Simulation summary

## Ba6NiCu (space group P-31c)
DFT (PBEsol) results
remark: without LO-TO splitting
highest zone-center phonon frequency: 111 cm-1

## calcium zirconium tin nitride Ca2ZrSnN4 (space group P2/m, no. 10)
revTPSS results
mean electron effective mass: 0.40 m_e

## hafnium zirconium antimonide Hf2Zr3Sb3 (space group P63/mcm, no. 193), neutral missing Zr atom, cell size N_atoms = 32
r2SCAN meta-GGA results
density of states within about 0.4 eV of the Fermi level: 0.668 states/eV per atom

## Sr2Ag3GaAl4 intermetallic (space group P-4m2, no. 115), neutral Ga interstitial, cell size N_atoms = 30
r2SCAN meta-GGA results
remark: doubtful: a label or description may not fit the structure that was computed
largest shift of a host atom: 2.425 Å

## magnesium beryllium lead phosphide MgBePb2P4 (space group I-4, no. 82)
SevenNet-0 (machine-learned potential) results
formation energy: 0.04 eV/atom

## Cs2HfCl4Br2 (space group C2/m, no. 12), (100) surface plane, 19.1 Å slab
r2SCAN+SOC results
electron affinity: 2.27 eV

## magnesium scandium zirconium carbide MgScZr2C (space group P4/mmm, no. 123)
DFT-LDA results
density of states within about 0.4 eV of the Fermi level: 0.728 states/eV per atom

## Mg3Sc4Al intermetallic (space group P4/mmm, no. 123), (110) surface plane, 4.9 Å slab
PET-MAD-S 1.6 (machine-learned potential) results
surface energy: 1.17 J/m2

## Hf3Zr2Se7Te3 (space group P3m1, no. 156), I incorporated on the Se sublattice (site 6 of 7), 1 in every 21 substituted
rev-vdW-DF2 results
density of states within about 0.4 eV of the Fermi level: 0.247 states/eV per atom

## calcium bismuth zirconium oxide CaBi2ZrO6 (space group R3, no. 146), neutral Zr-on-Bi antisite (site 2 of 2), cell size N_atoms = 30
r2SCAN+rVV10 results
net spin moment of the cell: 1 μB

## LaYFe2CGe2 (space group Cm), neutral C vacancy, 28-atom cell
DFT (PBEsol) results
density of states within about 0.4 eV of the Fermi level: 0.690 states/eV per atom
spin polarisation near the Fermi level: -11.46 %
net spin moment of the cell: 1.018 μB
largest spin moment on one atom: 1.245 μB

## ThNI (space group P4/nmm), sheet, 3 layers
rVV10 results
cleavage energy: 0.37 J/m2

## hafnium titanium bismuth phosphide HfTi3Bi2P2 (space group P3m1, no. 156), (11-20) surface plane, 5.5 Å slab
DFT (PBEsol) results
surface energy: 1.60 J/m2

## titanium selenide Ti5Se4 (space group I4/m, no. 87), In incorporated on the Ti sublattice (12-fold site), 1 in every 15 substituted
r2SCAN meta-GGA results
density of states within about 0.4 eV of the Fermi level: 0.670 states/eV per atom

## Al7As5Sb2 (space group R3m), Ge substituting for Al (site 7 of 7), 1 in 21
HSE06 hybrid DFT results
calculated gap between filled and empty levels: 0.000 eV

## copper indium antimonide Cu2InSb (space group Pmc21, no. 26)
DFT-LDA results
density of states within about 0.4 eV of the Fermi level: 0.303 states/eV per atom

## Cd8MgSnS2Te4Se4 (space group P2/m, no. 10)
r2SCAN meta-GGA results
density of states within about 0.4 eV of the Fermi level: 0.097 states/eV per atom

## NbVMo3 intermetallic (space group Cmcm, no. 63), (001) surface plane, 8.8 Å slab
SG4 results
work function: 4.44 eV

## RhNiCuZn intermetallic (space group F-43m, no. 216), (110) surface plane, 4.1 Å slab
HSE06 hybrid DFT results
work function: 4.42 eV

## LiAg3Pb4Te4F4 (space group I-42m)
r2SCAN meta-GGA results
formation energy: -1.21 eV/atom

## tantalum boride TaB2 (space group I41/amd, no. 141)
DFT (PBEsol) results
volume: 9.0 Å³/atom
observed: TaB2 (P6/mmm): volume 8.98 Å³/atom (diffraction)

## Y2ScGe2 (space group P4/mbm), (100) surface, 3.6 Å film
DFT-LDA results
work function: 3.19 eV

## BeAl2SiN4 (space group I-42m, no. 121), Sn incorporated on the Al sublattice, 1 in every 16 substituted
r2SCAN meta-GGA results
substitution energy: 6.50 eV

## La4FeCo3Sn4N4 (space group I-42m)
SOGGA results
density of states within about 0.4 eV of the Fermi level: 0.669 states/eV per atom
spin polarisation near the Fermi level: -32.13 %
largest spin moment on one atom: 2.240 μB